optB88-vdW+U predicts that Au2CdSiTe4 (I-4) has a calculated electronic band gap of 0.00 eV.

r2SCAN predicts that lead hafnate (R3m, no. 160) has a mean atomic volume of 14.4 Å³ per atom. Experimentally, PbHfO3 (Pbam) has a volume of 14.10 Å³/atom (100 K, diffraction).

LDA predicts that TiRu4Al3 (P4/mmm) has a calculated electronic band gap of 0.00 eV.

r²SCAN+D3(BJ)+SOC predicts that TaPd₅ (Cmmm, no. 65) (+2.4% biaxial strain in the (010) plane) has a mean density of states in a window of roughly ±0.2 eV centred on EF of 0.496 states/eV per atom, an energy difference ΔE with respect to the unstrained lattice of 12.78 meV/atom and a mean biaxial stress (tension positive) of 5.447 GPa.

HSE06 predicts that ZrTiAg (I4mm, no. 107) (+2% uniaxial strain along [100], other dimensions held) has a calculated electronic band gap of 0.00 eV.

DD-r²SCANH predicts that Li₆AsO₅I (F4̄3m, no. 216) has a calculated electronic band gap of 7.06 eV.

PET-MAD-S 1.6 (machine-learned potential) predicts that Au₂CdSnS₃Te (Cm, no. 8) has a mean atomic volume of 26.2 Å³ per atom.

LDA gives Sr₂STe (R3̄m, no. 166) a mean atomic volume of 30.0 Å³ per atom.

PBEsol predicts that VRu2 (Immm) (-0.8% biaxial strain in the (100) plane) has a lowest zone-centre optic mode frequency (negative when imaginary) of 96.03 cm⁻¹.

rev-vdW-DF2 predicts that InAl5N4P2 (R3) has an average electron effective mass of 0.25 mₑ.

HISS predicts that chalcopyrite silver indium selenide (I4̄2d, no. 122) has a mean atomic volume of 27.9 Å³ per atom. Experimentally, it has a volume of 27.00 Å³/atom (diffraction).

MACE-MPA-0 (machine-learned potential) gives SrFe2SiP (I4mm) (on the lattice of CaFe2SiP) a lowest zone-centre optic mode frequency (negative when imaginary) of 164.7 cm⁻¹.

PET-OMAD-S (machine-learned potential) predicts that Ta₂Nb₂VN₅ (P3m1, no. 156) has a lowest zone-centre optic mode frequency (negative when imaginary) of 83.48 cm⁻¹.

HSE06 gives Ge₃Si₅ (P4̄m2, no. 115) (+3.6% biaxial strain in the (110) plane, other dimensions held) a calculated direct band gap of 1.247 eV.

rMS-RPBEl predicts that BeCdSeTe (Pmm2, no. 25) (+0.5% uniaxial strain along [001]) has an energy difference ΔE with respect to the unstrained lattice of 0.071 meV/atom and an axial stress under uniaxial loading (tensile positive) of 0.271 GPa.

PET-OMAD-S (machine-learned potential) predicts that Pt₂RhAuZn₂ (I4/mmm, no. 139) has a mean atomic volume of 14.3 Å³ per atom.

rev-vdW-DF2 predicts that 3R-tantalum diselenide (at 6 GPa) has a mean atomic volume of 19.9 Å³ per atom. When TaSe2 (P63/mmc) at ambient pressure is measured, the volume is 21.58 Å³/atom (diffraction).

HSE06 gives AgAlTe2 (Pmn21) (-1.6% biaxial strain in the (100) plane) a calculated electronic band gap of 0.69 eV. Experimentally, unstrained AgAlTe2 (I-42d) has a band gap of 2.27 eV.

HISS predicts that BaIrNiCu (R3m, no. 160) (remark: without LO-TO splitting) has a highest Γ-point phonon frequency of 244 cm⁻¹.

r2SCAN predicts that Sc2RuFe (P4/mmm) has a magnetization M of 0.47 μB/atom.

DSH gives Sb2Se3 (P-1) a calculated direct band gap of 1.924 eV. Experimentally, Sb2Se3 (phase not stated) has a smallest direct gap of 1.17 eV (polycrystal, stoichiometric).

r2SCAN gives TiP₄ (C2/m, no. 12) a mean density of states in a window of roughly ±0.2 eV centred on EF of 0.481 states/eV per atom, a free-carrier plasma energy averaged over all directions of 3.646 eV and a product of resistivity and electron mean free path, averaged over directions of 17.95 10⁻¹⁶ Ω m².

SevenNet-l3i5 (machine-learned potential) predicts that Ba₃Au₂Zn₂As₄ (P3̄m1, no. 164) has an E_f of -0.80 eV/atom.

PET-OMat-S (machine-learned potential) predicts that Ta2GeC (R3m) has a mean atomic volume of 14.2 Å³ per atom.

PBEsol predicts that YHfZr (P3m1, no. 156) has a lowest zone-centre optic mode frequency (negative when imaginary) of 55.91 cm⁻¹.

r²SCAN+rVV10 predicts that Sc₂InAl₃N₆ (P3m1, no. 156) has a calculated electronic band gap of 1.61 eV.

PET-OMAD-S (machine-learned potential) predicts that Na₂InAlSe₂S₂ (C2, no. 5) has a mean atomic volume of 25.8 Å³ per atom.

HSE06 gives Pb₄CdS₅ (R3̄m, no. 166) (on the lattice of Pb4CdSe5) a calculated electronic band gap of 1.26 eV.

PBEsol predicts that Na₂CsNbO₄ (I4̄2m, no. 121) (-3% biaxial strain in the (001) plane, other dimensions held) has a lowest zone-centre optic mode frequency (negative when imaginary) of 92.67 cm⁻¹, an average high-frequency dielectric constant of 3.108, a n_avg (long-wavelength limit, mean over directions) of 1.763 and a birefringence (ne − no) of 0.013.

MACE-MPA-0 (machine-learned potential) gives 3R-LaCuO₂ (+1% uniaxial strain along [11-20]) an energy difference ΔE with respect to the unstrained lattice of 0.657 meV/atom and an axial stress under uniaxial loading (tensile positive) of 1.143 GPa.

r²SCAN0 gives Mg₃CaO₄ (Pmmm, no. 47) a calculated direct band gap of 7.000 eV.

HSE06 gives Hf₃C₂F (P3̄m1, no. 164) (on the lattice of Hf3C2N) (remark: without LO-TO splitting) a highest Γ-point phonon frequency of 698 cm⁻¹.